Zr₂Si [I4/mcm] / r2SCAN / mean atomic volume: 19.4 Å^3/atom [measured: volume 19.29 Å³/atom (diffraction)]
Ta₂NbWRu₂ [Cmmm] / HSEsol / frequency of the lowest Γ-point optical mode (negative values denote imaginary frequencies): 103.3 cm^-1